Crystal  Space group  Case  Theory  Remark  Volume [Å³ per atom]  experiment
tetragonal K₂NiO₂  I4/mmm  -  MACE-MPA-0 (machine-learned potential)  -  21  volume 20.06 Å³/atom (diffraction)
MnNbO4  P2/c  -  DFT (PBEsol)  not the ground state  11  -
tetragonal Sr₂LaNbO₆  P4/mmm  -  DFT (PBEsol)  -  16  -
orthorhombic InAg₃O₂  Cmme  external pressure of 8 GPa  DFT (PBEsol)  -  15  -
spinel HgAl₂Se₄  -  -  DFT (PBE)  -  24  HgAl2Se4 (I-4): volume 24.99 Å³/atom (diffraction)
trigonal ordered Ta₀.₅Nb₀.₅Se₁.₅Te₀.₅  P3m1  -  rVV10  -  24  -
monoclinic Hf₂SiN₄  Cc  -  DFT (PBE)  -  12  -
hexagonal ZrNi₆Si₆  P6/mmm  uniaxial strain ∥ [0001]: +1.5%  r2SCAN meta-GGA  -  12  -
trigonal Eu₃Sm₂Sn₂Ge₈  P3̄m1  -  PBE+U  -  26  -
tetragonal GeO₂  I4₁/amd  -  DFT (PBEsol)  -  11  GeO2 (P42/mnm): volume 9.23 Å³/atom (diffraction)
Cu3Au-type La₃In  -  -  r2SCAN meta-GGA  -  33  volume 32.88 Å³/atom (diffraction)
hexagonal MgGa₂SiO₆  P6̄m2  external pressure of 1.5 GPa  PET-MAD-S 1.6 (machine-learned potential)  -  10  -
cubic K₃BiO₃  P2₁3  (111) in-plane biaxial strain of -1.5%  PET-OMAD-S+D3(BJ) (machine-learned potential)  -  19  -
orthorhombic ordered Zr₀.₅Ti₀.₅Si  Pmn2₁  (001) in-plane biaxial strain of +1.2%  DFT (PBE)  -  17  -
Cs2CuInBr6  I4/mmm  +1.5% biaxial strain in the (110) plane  DFT (PBE)  -  36  -
orthorhombic FeNiB₂  Pmn2₁  -  DFT-LDA  -  8  -
beta-HgS  F4̄3m  -  SevenNet-0 (machine-learned potential)  -  27  volume 25.05 Å³/atom (diffraction)
trigonal Ta₃Nb₄WC₄  P3m1  -  DFT (PBEsol)  -  14  -
rhombohedral GaSc₃O₆  R3̄  external pressure of 6 GPa  DFT (PBE)  -  12  -
monoclinic MgSe₂O₅  C2/c  -  PET-OMat-S+D3(BJ) (machine-learned potential)  -  13  -
orthorhombic ordered Ge₀.₅Sn₀.₅O₂  Cmmm  -  r2SCAN meta-GGA  -  11  -
LiZnSb  P63mc  -  PET-OMat-S (machine-learned potential)  -  21  -
orthorhombic HfSiO₄  Cmmm  (001) in-plane biaxial strain of -1.2%  DFT (PBE)  -  10  unstrained HfSiO4 (I41/amd): volume 10.73 Å³/atom (diffraction)
orthorhombic ordered In₁.₅Al₀.₅NP  Cmm2  -  r2SCAN meta-GGA  -  19  -